Crystal	Space group	Functional	Result	observed
scheelite scandium orthovanadate	-	r²SCAN	dE_g/dP 1.8 meV/GPa; computed band-gap deformation potential dE_g/d ln V -0.30 eV; computed direct-gap volume deformation potential a_V -0.30 eV; bulk modulus −V(∂P/∂V) 172 GPa	ScVO4 (zircon, I41/amd): bulk modulus = 178 GPa (300 K, high-pressure powder XRD)
Sr3BN3	P4/mmm, #123	r²SCAN	dE_g/dP 20.8 meV/GPa; computed band-gap deformation potential dE_g/d ln V -1.50 eV; computed direct-gap volume deformation potential a_V -1.55 eV; bulk modulus −V(∂P/∂V) 72.3 GPa	-
PdGeSbO6	C2/c, #15	r²SCAN	dE_g/dP -13.6 meV/GPa; computed band-gap deformation potential dE_g/d ln V 2.28 eV; computed direct-gap volume deformation potential a_V 2.67 eV; d(log moment)/d(log volume) -0.01; bulk modulus −V(∂P/∂V) 167 GPa	-
caesium hexafluoroarsenate	R-3, #148	r²SCAN	dE_g/dP 63.4 meV/GPa; computed band-gap deformation potential dE_g/d ln V -0.95 eV; computed direct-gap volume deformation potential a_V -1.80 eV; bulk modulus −V(∂P/∂V) 15.0 GPa	-
C18H16O4S2	P-1, #2	r2SCAN+rVV10	dE_g/dP 21.8 meV/GPa; computed band-gap deformation potential dE_g/d ln V -0.28 eV; computed direct-gap volume deformation potential a_V 0.28 eV; bulk modulus −V(∂P/∂V) 12.8 GPa	-
Ca2Co3O8	P6_3mc, #186	r2SCAN+U	dE_g/dP -6.6 meV/GPa; computed band-gap deformation potential dE_g/d ln V 0.92 eV; computed direct-gap volume deformation potential a_V 0.87 eV; d(log moment)/d(log volume) 1.01; bulk modulus −V(∂P/∂V) 138 GPa	-
Rb2Cd2Be3F12	P2_13, #198	r²SCAN	dE_g/dP 24.5 meV/GPa; computed band-gap deformation potential dE_g/d ln V -0.78 eV; computed direct-gap volume deformation potential a_V -0.98 eV; bulk modulus −V(∂P/∂V) 31.8 GPa	-
C2H6CdCl2N10	P21/c	r2SCAN+rVV10	dE_g/dP -133 meV/GPa; computed band-gap deformation potential dE_g/d ln V 2.62 eV; computed direct-gap volume deformation potential a_V 2.05 eV; bulk modulus −V(∂P/∂V) 19.6 GPa	-
C34H32CoN6O6	P-1	r2SCAN+rVV10	dE_g/dP -72.3 meV/GPa; computed band-gap deformation potential dE_g/d ln V 1.10 eV; computed direct-gap volume deformation potential a_V 1.11 eV; bulk modulus −V(∂P/∂V) 15.3 GPa	-
C8H6FNO	P21	r2SCAN+rVV10	dE_g/dP -188 meV/GPa; computed band-gap deformation potential dE_g/d ln V 2.34 eV; computed direct-gap volume deformation potential a_V 2.33 eV; bulk modulus −V(∂P/∂V) 12.5 GPa	-
YTiF6	Immm, #71	r2SCAN+U	dE_g/dP -11.8 meV/GPa; computed band-gap deformation potential dE_g/d ln V 1.06 eV; computed direct-gap volume deformation potential a_V 0.96 eV; d(log moment)/d(log volume) 0.04; bulk modulus −V(∂P/∂V) 89.8 GPa	-
Ti15VO24	P1	r2SCAN+U	dE_g/dP -15.0 meV/GPa; computed band-gap deformation potential dE_g/d ln V 2.90 eV; d(log moment)/d(log volume) 0.68; bulk modulus −V(∂P/∂V) 194 GPa	-
hexagonal perovskite caesium copper trichloride	P6_122, #178	r2SCAN+rVV10	dE_g/dP -122 meV/GPa; computed band-gap deformation potential dE_g/d ln V 2.36 eV; computed direct-gap volume deformation potential a_V 2.09 eV; d(log moment)/d(log volume) 0.11; bulk modulus −V(∂P/∂V) 19.3 GPa	bulk modulus = 17 GPa (distorted hexagonal perovskite, 300 K, synchrotron powder XRD in diamond anvil cell)
cesium hexafluorobromate(V)	R-3, #148	r²SCAN	dE_g/dP -21.9 meV/GPa; computed band-gap deformation potential dE_g/d ln V 0.30 eV; computed direct-gap volume deformation potential a_V 0.30 eV; bulk modulus −V(∂P/∂V) 13.8 GPa	-
Rb2P2S6	Immm, #71	r2SCAN+rVV10	dE_g/dP -86.3 meV/GPa; computed band-gap deformation potential dE_g/d ln V 1.20 eV; computed direct-gap volume deformation potential a_V 1.07 eV; bulk modulus −V(∂P/∂V) 13.8 GPa	-
SrWF6	P-1	r2SCAN+U	dE_g/dP 24.7 meV/GPa; computed band-gap deformation potential dE_g/d ln V -0.52 eV; d(log moment)/d(log volume) -0.01; bulk modulus −V(∂P/∂V) 21.0 GPa	-
C22H30N4O6	P-1	r2SCAN+rVV10	dE_g/dP -133 meV/GPa; computed band-gap deformation potential dE_g/d ln V 1.60 eV; computed direct-gap volume deformation potential a_V 1.06 eV; bulk modulus −V(∂P/∂V) 12.0 GPa	-
Hf2ON2	P1, #1	r²SCAN	dE_g/dP -5.5 meV/GPa; computed band-gap deformation potential dE_g/d ln V 1.25 eV; computed direct-gap volume deformation potential a_V 0.74 eV; bulk modulus −V(∂P/∂V) 226 GPa	-
H-type lanthanum pyrosilicate	-	r²SCAN	dE_g/dP 35.3 meV/GPa; computed band-gap deformation potential dE_g/d ln V -4.35 eV; bulk modulus −V(∂P/∂V) 123 GPa	-
ordered Mg2Sn0.5Ge0.5	P4/mmm, #123	r²SCAN	dE_g/dP -8.2 meV/GPa; computed band-gap deformation potential dE_g/d ln V 0.41 eV; computed direct-gap volume deformation potential a_V 0.41 eV; bulk modulus −V(∂P/∂V) 50.2 GPa	-
C7H11NO4	P2_1, #4	r2SCAN+rVV10	dE_g/dP -75.2 meV/GPa; computed band-gap deformation potential dE_g/d ln V 1.37 eV; computed direct-gap volume deformation potential a_V 1.37 eV; bulk modulus −V(∂P/∂V) 18.2 GPa	-
Bi2TeS2	R3m, #160	r2SCAN+rVV10	dE_g/dP -148 meV/GPa; computed band-gap deformation potential dE_g/d ln V 4.63 eV; computed direct-gap volume deformation potential a_V 4.63 eV; bulk modulus −V(∂P/∂V) 31.2 GPa	-
SrCoAsO6	P312, #149	r2SCAN+U	dE_g/dP -2.1 meV/GPa; computed band-gap deformation potential dE_g/d ln V 0.23 eV; computed direct-gap volume deformation potential a_V 0.32 eV; d(log moment)/d(log volume) 0.54; bulk modulus −V(∂P/∂V) 110 GPa	-
LaSi3N5	P2_12_12_1, #19	r²SCAN	dE_g/dP 16.6 meV/GPa; computed band-gap deformation potential dE_g/d ln V -2.89 eV; bulk modulus −V(∂P/∂V) 174 GPa	-